First-principles data

Mg6Ga3Si2Ge [#5]; DFT (LDA); volume 19.1 Å³ per atom
MgCd3S3Se [#156]; DFT-PBEsol; volume 25.1 Å³ per atom
Tl3AsSe3 [R3m], at 1.5 GPa; DFT (LDA); volume 25.4 Å³ per atom [experiment: Tl3AsSe3 (R3m) at ambient pressure: volume = 28.50 Å³/atom (diffraction)]
Hg4Si3GeSe4 [#8]; DFT-r2SCAN; volume 26.2 Å³ per atom
SrYZn2Ga2 [#164]; DFT (LDA); volume 20.9 Å³ per atom
α-SnS [Pnma], -1.5% uniaxial strain along [010]; DFT-HSE06; volume 25.3 Å³ per atom [experiment: unstrained SnS (Pnma): volume = 24.19 Å³/atom (diffraction)]
Pb5SSe2Te2 [#166]; DFT-PBEsol; volume 29.7 Å³ per atom
Hf2S [#194]; AM05; volume 18.8 Å³ per atom
Pt10SiGe [#2]; HSE12; volume 15.2 Å³ per atom
NbPtIr4 [#216]; r2SCAN-L; volume 16.0 Å³ per atom
Hg6S3SeTe2 [#156]; DFT (LDA); volume 28.2 Å³ per atom
Ti4Mo [#87]; DFT-r2SCAN; volume 16.8 Å³ per atom